Calculated properties

formula & space group & case & theory & remark & mean atomic volume [Å3/atom] & measured \\
\hline
Sn2Hg2SeTe3 & R-3m & - & PET-OMAD-S (machine-learned potential) & - & 28 & - \\
PbPtSr & P2$_1$3 & +1.5% biaxial strain parallel to (001) & PBEsol & - & 30 & - \\
AuZn5 & P-62m & - & PET-OMat-S (machine-learned potential) & - & 15 & - \\
TaMnSe5 & P21/m & no spin & r2SCAN+rVV10 & - & 21 & - \\
Cu$_3$AsS$_4$ & Pm & - & PBEsol & - & 18 & Cu3AsS4 (Pmn21): volume 18.37 Å³/atom (diffraction) \\
InTlK$_2$Sb$_2$ & Cm & - & HSE06 & - & 38 & - \\
WB$_2$ & R$\bar{3}$m & - & BEEF-vdW & - & 10 & WB2 (P6/mmm): volume 8.03 Å³/atom (diffraction) \\
ZnSnEu$_3$Te$_5$ & R3m & at 2 GPa & r2SCAN & - & 31 & - \\
Co3Ni2 & P4/mmm & +0.75% biaxial strain in the (110) plane & PET-OMat-S (machine-learned potential) & - & 11 & - \\
Mo$_3$S$_4$Se$_2$ & Cm & at 6 GPa & rev-vdW-DF2 & - & 17 & - \\
Ga$_2$Lu & P6/mmm & - & PET-MAD-S 1.6 (machine-learned potential) & doubtful: it relaxed to a cell whose proportions differ from the given one's by over 8% & 19 & - \\
Tl$_2$LaNaI$_6$ & R3 & - & HSE06 & - & 47 & - \\